DFT results

r2SCAN meta-GGA run on Zn₂Hg₅Te₇ (F222), Al replacing Hg (site 1 of 3), 1 of 10 replaced (remark: doubtful) finished: substitutional energy = -0.15 eV
r2SCAN meta-GGA run on Ga₂InPd₂ (Cm) finished: volume = 17.5 Å^3/atom
DFT (PBEsol) run on rock-salt CrN (remark: not the ground state) finished: electronic density of states near the Fermi level (within about 0.4 eV) = 1.037 states/eV per atom, spin polarisation near the Fermi level = 45.61 %, highest spin moment of any atom = 1.648 μ_B; vs lab value: ordered moment = 2.4 μB (for Cr, in the orthorhombic phase below the Néel point, by neutron diffraction)
SCAN0 run on Cu4Si2Se5S (Cm) finished: theoretical band gap = 2.72 eV
HSE06 hybrid DFT run on Cu₂RhBa₂ (R3̄m) finished: electronic density of states near the Fermi level (within about 0.4 eV) = 0.576 states/eV per atom
mTASK run on ordered In₀.₆Al₀.₄P₀.₈As₀.₂ (100) (C2), 4.5 Å thick film finished: electron affinity (EA) = 3.81 eV
r²SCAN+rVV10 run on Bi₂SnZn (I4̄2d), Pb replacing Sn, 1 of 8 replaced finished: substitutional energy = 0.25 eV
r2SCAN meta-GGA run on SrN₆ (Fddd), neutral missing N atom (2-fold site), simulation box of 56 atoms finished: net spin magnetization integrated over the cell = 1 μ_B, highest spin moment of any atom = 0.175 μ_B
DFT (PBEsol) run on AlInBSb₃ (Imm2) finished: electronic density of states near the Fermi level (within about 0.2 eV) = 0.075 states/eV per atom, G_H = 27.84 GPa, Young's modulus (Voigt–Reuss–Hill average) = 72.19 GPa, polycrystalline Poisson's ratio ν (Hill average) = 0.296, empirically predicted hardness H_V = 4.204 GPa, polycrystalline longitudinal sound velocity = 4.233 km s⁻¹
r2SCAN meta-GGA run on Sc₅RbSe₈ (C2/m) finished: volume = 25.9 Å^3/atom
DFT (PBEsol) run on CaMgLa2 (P4/mmm), (110) surface, 14.1 Å film finished: work function Φ = 2.93 eV
r²SCAN-L run on MgAuCu2 (I4/mmm) (remark: doubtful: it includes the strain energy of another functional's geometry) finished: ΔH_f = -0.19 eV atom⁻¹